Experiment gives Ta2O5 (phase not stated) a band gap of 3.9 eV. When Ta2O5 (Cmmm, orthorhombic) is calculated with DD-RSH-CAM+SOC, the calculated band-gap energy is 4.75 eV.
When InY2RbS4 (P-6m2, hexagonal) (under biaxial strain of +2% in the (11-20) plane) is calculated with DD-RSH-CAM, the calculated band-gap energy is 2.77 eV.
When SnLaRbBr6 (P312, trigonal) is calculated with HSE, the calculated band-gap energy is 4.27 eV.
When wolframite-type TaScO4 is calculated with HSE, the calculated band-gap energy is 5.83 eV.
We ran rev-vdW-DF2 on Sn2GeSi9 (P3m1, trigonal) and found that its calculated band-gap energy is 0.00 eV.
We ran r²SCAN on WMnRuAl (F-43m) and found that its calculated band-gap energy is 0.00 eV.
When L12 Ir3Ta is calculated with HSE, the calculated band-gap energy is 0.00 eV.
We ran GGA-PBEsol on Li3Rb2I5 (C2/m, monoclinic) and found that its calculated band-gap energy is 3.82 eV.
We ran HSE on CuCdAlTe3 (Cm) and found that its calculated band-gap energy is 1.47 eV.
We ran HISS+SOC on Ti2SiGe3 (Amm2) and found that its calculated band-gap energy is 0.00 eV.
We ran revTPSS on Zr4AsC2S (P-6m2, hexagonal) and found that its calculated band-gap energy is 0.00 eV.
When HgMgTe2 (P-4m2, tetragonal) (biaxially strained by +1% in the (001) plane, cell otherwise fixed) is calculated with LDA (VWN), the calculated band-gap energy is 0.39 eV.
In the lab, unstrained GaAgO2 (R-3m) shows an optical gap of 2.4 eV (powder, optical onset). We ran GGA-PBEsol on α-GaAgO2 (+2.25% shear, axes [1-100] and [11-20]) and found that its calculated band-gap energy is 0.62 eV.
Measurements on SiC (4H, P63mc) at ambient pressure find a band gap of 3.26 eV (indirect). When 4H-SiC (under 7.5 GPa) is calculated with r2SCAN0, the calculated band-gap energy is 4.15 eV.
In the lab, CdS (phase not stated) shows a band gap of 2.4 eV (direct, bulk). We ran DD-RSH-CAM on CdS (R3m, rhombohedral) and found that its calculated band-gap energy is 2.71 eV.
When Zn2Cd3S4Se (R3m, rhombohedral) (-1.5% [11-20] uniaxial strain) is calculated with PBE0+SOC, the calculated band-gap energy is 2.23 eV.
We ran AM05 on TiSn (P63/mmc) and found that its calculated band-gap energy is 0.00 eV.
We ran mTASK on CdPbSe2 (R-3m, rhombohedral) (+2% [0001] uniaxial strain, lateral dimensions fixed) and found that its calculated band-gap energy is 1.33 eV.
When RbCsSbF5 (Amm2, orthorhombic) is calculated with WC, the calculated band-gap energy is 4.78 eV.
We ran DD-RSH-CAM on Ca2O2BrCl (C2/m) and found that its calculated band-gap energy is 7.32 eV.
We ran DD-RSH-CAM on Al3AgAs2Te2 (P-4m2, tetragonal) (under biaxial strain of +1.6% in the (100) plane) and found that its calculated band-gap energy is 1.55 eV.
When Pt5Ti3 (P4/mmm, tetragonal) is calculated with r²SCAN, the calculated band-gap energy is 0.00 eV.
When Al2PAs (P-4m2, tetragonal) (-1.2% [001] uniaxial strain) is calculated with HSE, the calculated band-gap energy is 1.93 eV.
We ran HSE on Sr2STe (P4/mmm) and found that its calculated band-gap energy is 2.75 eV.
When KYNa2I5Br (P1, triclinic) is calculated with GGA-PBEsol, the calculated band-gap energy is 3.39 eV.
We ran r²SCAN on MoHf3C4 (Pmmm, orthorhombic) and found that its calculated band-gap energy is 0.00 eV.
We ran HSE on GaTi3N2 (P63/mmc, hexagonal) and found that its calculated band-gap energy is 0.00 eV.
As measured, unstrained Ru (P63/mmc) has a band gap of 0 eV (a metal, no gap). When hcp Ru (P63/mmc, hexagonal) (-2% [1-100] uniaxial strain) is calculated with PBEsol+DMFT, the calculated band-gap energy is 0.00 eV.
We ran GW (G0W0 from r2SCAN) on NaFeO6Br (P312) (on the lattice of NaFeO6I) and found that its calculated band-gap energy is 1.50 eV.
We ran optB88-vdW on PbTa2 (I4/mmm, tetragonal) and found that its calculated band-gap energy is 0.00 eV.
We ran SCAN on AlGaAs2 (P3m1, trigonal) (under biaxial strain of +1.5% in the (0001) plane) and found that its calculated band-gap energy is 0.88 eV.
We ran BLYP+D3(BJ) on Al3In2As5 (Imm2, orthorhombic) and found that its calculated band-gap energy is 1.05 eV.